Simulation summary

1. B1 MgSe, +3.6% uniaxial deformation along [001]: DFT (LDA) static εr 21.7
2. CsRb2At3 in P-3m1: DFT-PBEsol static εr 5.6
3. NaAl2BiO6 in R3: r2SCAN+D3(BJ)-ATM (remark: doubtful) static εr 11.6
4. LaY3Pd4O10 in Pm, under biaxial strain of -1.2% in the (001) plane: DFT (r2SCAN) static εr 16.8
5. fergusonite LaNbO4 in C2/c, +1.6% uniaxial deformation along [001]: DFT (r2SCAN) static εr 19.2; vs experimental value: unstrained LaNbO4 (C2/c): static permittivity 19.3 (ceramic, at microwave frequency)
6. Cs2LiAlCl6 in P-3m1: DFT (r2SCAN) static εr 6.7
7. Lu2S3 in R-3: DFT-PBEsol static εr 15.3
8. Ba2LuPO6 in Fm-3m, under biaxial strain of +1.6% in the (001) plane: DFT (r2SCAN) static εr 24.6
9. CaAl2Ge2O8 in P-3: DFT-PBEsol static εr 7.8
10. RbBe2F5 in C2, [010], [100] shear strain component = +4.5%: DFT-PBEsol static εr 5.2
11. post-perovskite MgGeO3 in Cmcm: DFT (r2SCAN) static εr 20.5; vs experimental value: MgGeO3 (Pbca): static permittivity 6.8 (polycrystal, microwave dielectric measurement)
12. Rb2NaInF6 in I4/m, +3.6% biaxial strain in the (110) plane: DFT (r2SCAN) static εr 9.4
13. CaNbOsGa in F-43m: DFT-PBEsol (remark: doubtful) static εr 59.4
14. ZnV2O6 in Amm2: r2SCAN+D3(BJ) static εr 13.2; vs experimental value: ZnV2O6 (C2/m): static permittivity 14.6 (polycrystal, microwave dielectric measurement)
15. HfSi5C6 in R3, under biaxial strain of +1.5% in the (0001) plane: DFT-PBEsol static εr 14.8
16. Cs2SiCl5Br in I4mm, on the lattice of Cs2GeCl5Br: DFT (r2SCAN) static εr 5.3